{"formula": "SrN2 (strontium pernitride)", "sg": "I4/mmm", "xc": "PBE", "density ρ [g cm⁻³]": 4.110, "mean NN distance [angstrom]": 1.677, "lattice parameter a [angstrom]": 3.851, "unit-cell edge length c [angstrom]": 6.301, "average distance from the Sr site to its 10 nearest neighbors [angstrom]": 2.740, "lab value": "a = 3.805, c = 6.296 Å (298 K, powder X-ray diffraction)"}
{"formula": "AuAg", "sg": "R-3m", "case": "starting from the R-3m structure", "xc": "PET-OMAD-S (machine-learned potential)", "E_f [eV per atom]": -0.02, "lab value": "Ag0.5Au0.5 (alloy, Fm-3m): formation enthalpy -0.95 kcal/mol (solid solution)"}
{"formula": "Zr2Ta2TiSe10", "sg": "P3m1", "xc": "rev-vdW-DF2", "V/N [Å³ per atom]": 22.9}
{"formula": "TiGaSb", "sg": "Fdd2", "case": "+0.8% biaxial strain in the (010) plane", "xc": "PBEsol", "maximum distance from Ti to its first-shell neighbors [angstrom]": 3.470, "out-of-plane strain ε_⊥ for the (010) orientation [%]": -0.361}
{"formula": "Hf2TiCrN4", "sg": "P2/m", "case": "biaxial ε_∥ = +0.5%, (100) plane", "xc": "PET-OMat-S (machine-learned potential)", "V/N [Å³ per atom]": 10.6}
{"formula": "Nb2CGa MAX phase", "xc": "r2SCAN", "E_f [eV per atom]": -0.64}
{"formula": "Pb3HfNb2O9", "sg": "Cmmm", "case": "biaxial ε_∥ = +1.2%, (001) plane", "xc": "r2SCAN", "V/N [Å³ per atom]": 13.8}
{"formula": "TaS2 (tantalum disulphide)", "case": "2D slab", "xc": "PBEsol", "electron work function [eV]": 5.96}
{"formula": "ZnSnS2", "sg": "Pmm2", "xc": "PW91", "E_f [eV per atom]": -0.53}
{"formula": "SnGe2SiO8", "sg": "Immm", "xc": "PBEsol", "V/N [Å³ per atom]": 9.7}
{"formula": "SC16 aluminium arsenide", "xc": "PET-OMat-S (machine-learned potential)", "hardness (Vickers, empirical estimate) [GPa]": 5.577, "longitudinal acoustic velocity (polycrystalline average) [km/s]": 5.383, "isotropic aggregate V_S [km/s]": 3.073, "Θ_D (elastic) [K]": 364.9, "lab value": "AlAs (F-43m): longitudinal speed of sound 5.7 km/s (approximate, derived from GaAs/AlAs superlattice line frequencies with elastic model, along growth axis, Raman folded acoustic phonons); AlAs (sphalerite, F-43m): Debye temperature 417 K; AlAs (zincblende, F-43m): Vickers hardness 5 GPa"}
{"formula": "Cu4CoPtNi2", "sg": "P4mm", "xc": "PBE", "density ρ [g cm⁻³]": 10.78, "mean NN distance [angstrom]": 2.480, "lattice parameter a [angstrom]": 2.917, "unit-cell edge length c [angstrom]": 11.33, "avg. 1NN shell distance (Cu site) [angstrom]": 2.534}
{"formula": "ReMo3S8", "sg": "P-6m2", "xc": "PBE+D3(BJ)", "density ρ [g cm⁻³]": 5.897, "mean NN distance [angstrom]": 2.398, "lattice parameter a [angstrom]": 3.146, "unit-cell edge length c [angstrom]": 24.00, "average distance from the Re site to its 6 nearest neighbors [angstrom]": 2.397}
{"formula": "α-quartz SiO2", "sg": "P3221", "case": "-2% biaxial strain in the (0001) plane", "xc": "BKS (force field)", "softest optical mode frequency at q = 0 (negative if unstable) [cm⁻¹]": 179.5}
{"formula": "Fe2AgF6", "sg": "P42nm", "xc": "r2SCAN", "net magnetization [Bohr magnetons per atom]": 0.07}
{"formula": "ZnBi2SnO6", "sg": "R3", "xc": "PBE", "computed band gap E_g [eV]": 3.11}
{"formula": "Fe2CoPtNi4", "sg": "Pmmm", "xc": "PET-OMat-S (machine-learned potential)", "G_Hill [GPa]": 95.43, "VRH-averaged elastic modulus E [GPa]": 243.4, "Poisson's ratio (Voigt–Reuss–Hill average)": 0.275, "longitudinal acoustic velocity (polycrystalline average) [km/s]": 5.378, "isotropic aggregate V_S [km/s]": 2.995, "Θ_D (elastic) [K]": 437.2}
{"formula": "InGa3TeSe3", "sg": "P3m1", "case": "sheared by +3.6% between the [1-100] and [11-20] axes", "xc": "GW (G0W0 from PBEsol)", "computed E_g^dir [eV]": 0.748}
{"formula": "LuAgSSe", "sg": "I41md", "xc": "r²SCAN+D3(BJ)", "computed band gap E_g [eV]": 1.23}
{"formula": "Sr2HfTiO6", "sg": "P4/mmm", "xc": "LDA", "remark": "doubtful: it includes the strain energy of another functional's geometry", "E_f [eV per atom]": -3.58}
{"formula": "B2 CoTi", "sg": "Pm-3m", "xc": "PBE", "net magnetization [Bohr magnetons per atom]": 0.44}
{"formula": "ordered Si0.5Ge0.5", "sg": "P63/mmc", "xc": "r2SCAN", "longitudinal acoustic velocity (polycrystalline average) [km/s]": 5.162, "isotropic aggregate V_S [km/s]": 2.662, "Θ_D (elastic) [K]": 339.9}
{"formula": "H2CdSiO4", "sg": "Pm", "xc": "LDA", "E_f [eV per atom]": -1.89}
{"formula": "rutile titanium(IV) oxide", "case": "sheared by +3% between the [001] and [100] axes", "xc": "PBEsol", "remark": "without LO-TO splitting", "highest-frequency Γ mode without LO–TO splitting [cm⁻¹]": 794, "lab value": "unstrained TiO2 (rutile, P42/mnm): highest zone-centre phonon 826 cm⁻¹ (Raman)"}
{"formula": "HfC", "sg": "Fm-3m", "case": "on the lattice of HfN", "xc": "PBE", "mean NN distance [angstrom]": 2.274, "average distance from the C site to its 6 nearest neighbors [angstrom]": 2.274}
{"formula": "CaZn2P2", "sg": "P-3m1", "case": "+1.5% (11-20) biaxial strain, out-of-plane dimension fixed", "xc": "PBEsol", "electron effective mass m* [m_0]": 0.32}
{"formula": "Mg3Al2O6", "sg": "R3m", "case": "biaxial ε_∥ = +1.6%, (0001) plane", "xc": "PBE+D3", "computed E_g^dir [eV]": 3.557}
{"formula": "CuZnS2", "sg": "P3m1", "case": "+1% biaxial strain in the (0001) plane", "xc": "PET-MAD-S 1.6 (machine-learned potential)", "remark": "without LO-TO splitting", "highest-frequency Γ mode without LO–TO splitting [cm⁻¹]": 316}
{"formula": "Hf3GeO8", "sg": "P2/m", "xc": "MACE-MPA-0 (machine-learned potential)", "bulk modulus K [GPa]": 200}
{"formula": "CdZnSi2O6", "sg": "R3", "case": "biaxial ε_∥ = +1.5%, (0001) plane", "xc": "GLLB-SC", "computed band gap E_g [eV]": 5.14}
{"formula": "YbSiCO", "sg": "P3m1", "xc": "PBEsol", "V/N [Å³ per atom]": 14.9}
{"formula": "HfVPtTe6", "sg": "P3m1", "case": "biaxial ε_∥ = +1.5%, (0001) plane", "xc": "PBE+D3(BJ)", "lattice parameter a [angstrom]": 3.961, "unit-cell edge length c [angstrom]": 17.54, "density ρ [g cm⁻³]": 8.292, "mean NN distance [angstrom]": 2.767, "shortest bond length from Pt to its first coordination sphere [angstrom]": 2.675, "maximum distance from Pt to its first-shell neighbors [angstrom]": 2.683}